{"formula": "C14 Laves phase Cr2Ti", "xc": "PBEsol", "volume [Å³ per atom]": 13.0, "experiment": "volume 14.05 Å³/atom (diffraction)"}
{"formula": "cubic CsO4Cl", "case": "biaxially strained by +1.6% in the (001) plane", "xc": "PBE", "volume [Å³ per atom]": 22.5, "experiment": "unstrained CsO4Cl (F-43m): volume 21.01 Å³/atom (diffraction)"}
{"formula": "Al4ZnMgO8", "sg": "F-43m", "case": "biaxially strained by +1.2% in the (001) plane", "xc": "PBEsol", "volume [Å³ per atom]": 9.7}
{"formula": "SbB3O6", "sg": "C2", "xc": "SevenNet-l3i5 (machine-learned potential)", "volume [Å³ per atom]": 11.8}
{"formula": "BiCuF4", "sg": "R-3m", "case": "P = 2.5 GPa", "xc": "PBE", "volume [Å³ per atom]": 14.3}
{"formula": "ScInN2", "sg": "P3m1", "case": "P = 3 GPa", "xc": "RPBE", "volume [Å³ per atom]": 15.3}
{"formula": "Y6ScAlN8", "sg": "C2/m", "xc": "SevenNet-l3i5 (machine-learned potential)", "volume [Å³ per atom]": 13.7}
{"formula": "cubic perovskite FeBaO3", "xc": "MACE-MPA-0 (machine-learned potential)", "volume [Å³ per atom]": 13.1, "experiment": "FeBaO3 (R3m): volume 13.08 Å³/atom (293 K, diffraction)"}
{"formula": "BiInCu", "sg": "I4mm", "xc": "LDA", "volume [Å³ per atom]": 21.7}
{"formula": "NbTaLi2S6", "sg": "P4/m", "case": "P = 6 GPa", "xc": "PET-OMAD-S (machine-learned potential)", "volume [Å³ per atom]": 17.8}
{"formula": "Ga12NiPr2", "sg": "P4/nbm", "xc": "PBE", "volume [Å³ per atom]": 19.2}
{"formula": "AgKO", "sg": "I4/mmm", "xc": "r2SCAN+D3(BJ)-ATM+SOC", "volume [Å³ per atom]": 21.5, "experiment": "volume 22.40 Å³/atom (diffraction)"}
{"formula": "Ge2SbAlSe5", "sg": "P3m1", "xc": "LDA", "volume [Å³ per atom]": 21.9}
{"formula": "LiNbO3-type FeTiO3", "case": "biaxially strained by +0.5% in the (0001) plane", "xc": "MACE-MPA-0 (machine-learned potential)", "volume [Å³ per atom]": 11.1, "experiment": "unstrained FeTiO3 (R-3): volume 10.53 Å³/atom (diffraction)"}
{"formula": "InBi2SbTe6", "sg": "R3m", "xc": "LDA", "volume [Å³ per atom]": 31.9}
{"formula": "BiPbSbTe4", "sg": "I-4m2", "case": "P = 4 GPa", "xc": "r²SCAN", "volume [Å³ per atom]": 33.0}